Computed values

compound & space group & case & experiment & method & average volume per atom [Å³ per atom] \\
\hline
CdZn3S4 & Amm2 & biaxially strained by +0.8% in the (001) plane & - & Stillinger-Weber (force field) & 21.2 \\
TiInSn & Cmcm & - & - & hybrid DFT (HSE06) & 20.5 \\
BeAg2SiSe4 & I-4 & - & - & PET-OMat-S (machine-learned potential) & 22.9 \\
MgZn2O3 & P3m1 & biaxially strained by +3% in the (0001) plane & - & PET-OMAD-S+D3(BJ) (machine-learned potential) & 12.0 \\
BSe & P-3m1 & - & - & r2SCAN+D3(BJ) & 16.4 \\
CsAg2RhF6 & R-3 & +0.8% uniaxial strain along [11-20] & - & DFT (PBEsol) & 17.4 \\
ScPt2Sn & I4/mmm & - & ScPt2Sn (Fm-3m): volume = 17.28 Å³/atom (diffraction) & rev-vdW-DF2 & 18.2 \\
kesterite-type Cu2ZnSnSe4 & - & - & Cu2ZnSnSe4 (I-42m): volume = 22.93 Å³/atom (diffraction) & r2SCAN+D3(BJ) & 22.7 \\
HfTiMnRu & P4mm & - & - & DFT (PBEsol) & 14.7 \\
SiO2 & C2221 & - & volume = 15.08 Å³/atom (diffraction) & BKS (force field) & 14.8 \\
Sc6RuP2 & P-62m & - & - & optB88-vdW & 19.2 \\
Ta2AuZn & Cmm2 & - & - & rSCAN & 16.8 \\
GaAl3N2Sb2 & Cmm2 & - & - & hybrid DFT (HSE06) & 18.8 \\
Ba2Cu3AgO4 & C2/m & at a pressure of 4.5 GPa & - & PET-OMat-S (machine-learned potential) & 16.5 \\
La3Tl3Se2STe3 & Cm & - & - & sX-LDA & 33.0 \\
Ba2CaSr3F6 & C2/m & - & - & PET-MAD-S 1.6 (machine-learned potential) & 25.9 \\
ScHfN2 & R-3m & - & - & DFT (r2SCAN) & 11.5 \\
Ba2LiAuAs2 & P-6m2 & biaxially strained by +1% in the (10-10) plane & - & DFT (PBEsol) & 26.7 \\
Ga2Al2As3P & R3m & - & - & DFT (LDA) & 21.6 \\
Fr2AgAsCl6 & Fm-3m & biaxially strained by -2.4% in the (001) plane & - & DFT (r2SCAN) & 28.3 \\
GaBAsSb & Pmm2 & - & - & PET-OMAD-S (machine-learned potential) & 20.1 \\
IrAgCu3 & Cm & +1.2% biaxial strain in the (001) plane & - & hybrid DFT (HSE06) & 13.8 \\
YLu3Ni4Sb4 & P-43m & - & - & DFT (PBEsol) & 19.9 \\
BaSr3In4N4 & I4mm & - & - & DFT (PBEsol) & 21.0 \\
HfZr2Nb6Mo3 & Cmmm & - & - & DFT (r2SCAN) & 18.5 \\
MgZnO2 & P3m1 & +3% uniaxial strain along [0001] & - & rigid-ion Morse (force field) & 12.0 \\
SrZn3Al4 & P4/mmm & - & - & PET-MAD-S 1.6 (machine-learned potential) & 19.1 \\
VFe2ScN & P4/mmm & - & - & PET-OMat-S (machine-learned potential) & 12.0 \\
HfZr2SiC4 & P3m1 & biaxially strained by +0.75% in the (11-20) plane & - & DFT (LDA) & 14.4 \\
ZrNbSb & I4/mmm & - & - & DFT (PBEsol) & 20.6 \\
Zr3Mo & P4/nmm & - & - & HSE12+SOC & 21.3 \\
Mo2Cu & I4/mmm & - & - & TPSS & 14.5 \\